Simulation summary

A (110) surface slab of ruthenium cobalt nickel silicide (Ru$_{2}$Co$_{2}$NiSi$_{10}$) (about 9 Å thick (on the ordered crystal's own axes), with W for the outermost Co) was studied in HSE12, where its calculated band gap equals 0.00 eV.
A (001) slab of Nb-Ni compound NbNi$_{4}$ [No. 74] (12.2 Å film) was studied in HSE12, where its calculated band gap equals 0.00 eV.
Within hybrid DFT (HSE06), a (0001) slab of Rh-Zn-Ga compound RhZn$_{2}$Ga [No. 194] (4.0 Å film) is found to have a calculated band gap of 0.00 eV.
V4AlC2P [P-6m2] was studied in DFT (r2SCAN), where its calculated band gap equals 0.00 eV.
A two-dimensional structure of ScSbSeTe$_{2}$ [No. 12] (1 layer) was studied in HSE06+D3, where its calculated band gap equals 1.64 eV.
CsNa$_{2}$H$_{2}$F [No. 71] was studied in hybrid DFT (HSE06), where its calculated band gap equals 3.77 eV.
A (110) slab of Os-Al compound OsAl [No. 221] (12.7 Å film) was studied in HSEsol, where its calculated band gap equals 0.00 eV. Experimentally, bulk OsAl (Pm-3m) has a band gap of 0 eV (a metal, no gap).
A (101) slab of strontium zinc phosphide (SrZn$_{2}$P$_{2}$) [No. 139] (11.2 Å film) was studied in TM, where its calculated band gap equals 0.96 eV. In the lab, SrZn2P2 (P-3m1) shows an optical gap of 1.7 eV (an indirect gap, at an unstated temperature, from a diffuse-reflectance Tauc plot, on a powder).
Within DFT-PBEsol, a (110) slab of Ge$_{4}$C [No. 12] (10.8 Å film) is found to have a calculated band gap of 0.00 eV.
Within DFT-PBEsol, SnGeS$_{4}$ [No. 82] is found to have a calculated band gap of 1.97 eV.
Within DFT-PBEsol, the (100) surface of V3B2 [P4/mbm] (5.7 Å film) is found to have a calculated band gap of 0.00 eV. Measurements on bulk V3B2 (P4/mbm) find a band gap of 0 eV (metallic, no gap).
AlY4Cl5 [C2/m] was studied in r2SCAN+D3(BJ)-ATM, where its calculated band gap equals 0.00 eV.
A (010) slab of Cr-Co compound CrCo$_{2}$ [No. 63] (12.8 Å film) was studied in PBEsol+DMFT, where its calculated band gap equals 0.00 eV.
Within DFT-PBEsol, a (100) slab of magnesium gallium arsenide (MgGaAs) [No. 5] (3.7 Å film) is found to have a calculated band gap of 0.25 eV.
Within hybrid DFT (HSE06), Y$_{6}$BS$_{5}$ [No. 12] is found to have a calculated band gap of 0.00 eV.
Within DFT (r2SCAN), a (101) slab of yttrium germanide (Y$_{3}$Ge$_{2}$) [No. 127] (3.7 Å film) is found to have a calculated band gap of 0.00 eV.
A (100) slab of Pd-Au-In compound Pd$_{8}$AuIn$_{2}$ [No. 12] (13.4 Å film) was studied in vdW-DF-cx, where its calculated band gap equals 0.00 eV.
A (110) slab of double perovskite Ba$_{2}$CdTeO$_{6}$ (8.8 Å film) was studied in hybrid DFT (HSE06), where its calculated band gap equals 2.45 eV. As measured, bulk Ba2CdTeO6 (I4/m) has a band gap of 3.3 eV (powder, diffuse reflectance).
Within hybrid DFT (HSE06), a (100) slab of Al$_{2}$PAs [No. 29] (3.4 Å film) is found to have a calculated band gap of 2.68 eV.
The (010) surface of In5P4Sb [Cm] (8.5 Å film) was studied in DFT (r2SCAN), where its calculated band gap equals 1.49 eV.
Within hybrid DFT (HSE06), the Ca-Mg-La compound Ca$_{2}$Mg$_{3}$La [No. 123] is found to have a calculated band gap of 0.00 eV.
Within DFT-PBEsol, the Co-Pd compound Co$_{4}$Pd$_{3}$ [No. 71] is found to have a calculated band gap of 0.00 eV.
Within HISS+SOC, Bi2STeI2 [Pm] is found to have a calculated band gap of 0.99 eV.
Within hybrid DFT (HSE06), a (100) slab of Au-Ag-Sn compound Au$_{3}$Ag$_{4}$Sn$_{2}$ [No. 12] (8.9 Å film) is found to have a calculated band gap of 0.00 eV.
Within PBEsol+DMFT, the Fe-Co-Ni compound Fe$_{6}$CoNi [No. 123] is found to have a calculated band gap of 0.00 eV.
Within hybrid DFT (HSE06), a (10$\bar{1}$0) slab of Y-Hg compound YHg$_{3}$ [No. 194] (11.3 Å film) is found to have a calculated band gap of 0.00 eV. In experiments on bulk YHg3 (P63/mmc), the band gap is 0 eV (a metal, no gap).
Within rev-vdW-DF2, Pb$_{3}$Te$_{2}$Br$_{2}$ [No. 2] is found to have a calculated band gap of 1.12 eV.
A (100) slab of strontium oxide (SrO$_{3}$) [No. 41] (14.7 Å film) was studied in mBEEF, where its calculated band gap equals 3.17 eV.
beta-plutonium sesquioxide was studied in HSE12s (remark: doubtful), where its calculated band gap equals 0.00 eV.
Within DFT (r2SCAN), the (010) surface of TaW2Mo [Imm2] (4.5 Å film) is found to have a calculated band gap of 0.00 eV.
Within BLYP, MgZn4O5 [Immm] is found to have a calculated band gap of 1.52 eV. In experiments on Mg0.2Zn0.8O (wurtzite, P63mc), the band gap is 3.58 eV (film, 300 K, UV-Vis transmittance and reflectance).
Within hybrid DFT (HSE06), a (010) slab of Ge$_{3}$Si [No. 25] (13.0 Å film, hydrogen-capped) is found to have a calculated band gap of 1.00 eV.